1. iron disilicide, (110)-oriented film, about 8 Å thick: LDA density of states N(E) averaged over approximately EF ± 0.2 eV 0.718 states/eV per atom
2. Sc3RhCo2 (101) (#123), 8.9 Å film: PBEsol (remark: doubtful) density of states N(E) averaged over approximately EF ± 0.2 eV 0.666 states/eV per atom, DOS spin polarization near EF 15.37 %
3. W5As4, (110)-oriented film, about 14 Å thick, with Bi for the outermost As: mBEEF density of states N(E) averaged over approximately EF ± 0.2 eV 0.527 states/eV per atom
4. ScZr4In (#65): PBEsol density of states N(E) averaged over approximately EF ± 0.2 eV 1.161 states/eV per atom, G_VRH 32.51 GPa, Young's modulus E in the Hill approximation 86.83 GPa, Poisson's ratio (Hill) 0.336, polycrystalline longitudinal elastic wave velocity vl 4.462 km/s, transverse sound velocity vt of the polycrystalline aggregate 2.220 km/s
5. IrPd2Te6 (P-31m), (10-10) surface, 18.5 Å film: vdW-DF2 density of states N(E) averaged over approximately EF ± 0.2 eV 0.509 states/eV per atom
6. IrO2 (P42/mnm), (101) surface, 10.3 Å film: PBEsol density of states N(E) averaged over approximately EF ± 0.2 eV 0.548 states/eV per atom
7. In4PSb3 (R3m): SG4 density of states N(E) averaged over approximately EF ± 0.2 eV 0.051 states/eV per atom
8. Pd3Zn2Al2 (0001) (#166), 20.4 Å film: r2SCAN+rVV10 density of states N(E) averaged over approximately EF ± 0.2 eV 0.288 states/eV per atom
9. YNi2Ge, (10-10)-oriented film, about 10 Å thick (on the ordered crystal's own axes), with Au for the outermost Ni: HSE06 density of states N(E) averaged over approximately EF ± 0.2 eV 0.481 states/eV per atom
10. NiPt (P3m1): LDA density of states N(E) averaged over approximately EF ± 0.2 eV 1.653 states/eV per atom, DOS spin polarization near EF -58.90 %, maximum spin magnetic moment on a single atom 0.772 Bohr magnetons [lab value: Ni0.5Pt0.5 (alloy, Fm-3m): ordered moment 0.28 μB (for Ni, magnetic diffuse neutron scattering)]
11. Mg3Y2Co2 (100) (#65), 9.3 Å film: HISS density of states N(E) averaged over approximately EF ± 0.2 eV 0.480 states/eV per atom
12. Ta2S (#129): OFR2 density of states N(E) averaged over approximately EF ± 0.2 eV 0.548 states/eV per atom